Computed values

HfNb3Si4 in Pmmm, under 12 GPa pressure | LDA (VWN) | average DOS within approximately ±0.2 eV of the Fermi level 0.475 states/eV per atom
InAlO3 in Cm | LDA | effective mass of electrons 0.27 m₀
ordered Mg0.5Cd0.5Se0.75Te0.25 in Pmm2 | SevenNet-l3i5 (machine-learned potential) | bulk modulus K 41 GPa
K2NiF4-type Sr2ZrO4, uniaxial [001] strain of -2.4%, laterally clamped | PBEsol (remark: doubtful) | harmonic mean of the directional hole effective masses 1.504 m₀
ordered GaSe0.25S0.75 in P3m1, biaxial ε∥ = -1.6%, (0001) plane | PBE+D3 | harmonic mean of the directional hole effective masses 0.382 m₀
zinc metasilicate in C2/m, uniaxial strain ε = -2.25% along [010] | PBEsol | V/N 9.3 A^3/atom; vs measured: unstrained ZnSiO3 (C2/c): volume 11.05 Å³/atom (diffraction)
aluminum selenide in R3, biaxial ε∥ = +0.75%, (0001) plane | PBE+D4 | effective mass of electrons 0.18 m₀
Sc2YInO6 in Cm | PBEsol | V/N 13.0 A^3/atom
Cu2NbN2Br in P-6m2, biaxial ε∥ = +1.5%, (10-10) plane | PET-MAD-S 1.6 (machine-learned potential) | total energy per atom referenced to zero strain 3.053 meV per atom | mean biaxial stress (tension positive) 4.127 GPa
tetradymite-type Sb2SeTe2, uniaxial strain ε = +1.2% along [0001] | PBE+D3(BJ) (remark: without LO-TO splitting) | highest optical phonon frequency at Γ 181 1/cm; vs measured: unstrained Sb2SeTe2 (rhombohedral tetradymite-type, R-3m): highest zone-centre phonon 168 cm⁻¹ (300 K, polarised micro-Raman)
W2O3S3 in Cmm2, under 1 GPa pressure | rev-vdW-DF2 | V/N 21.0 A^3/atom
MoSTe in R3m, -1% uniaxial strain along [1-100] | r2SCAN+D3(BJ) | mean ε_trans 0.222 %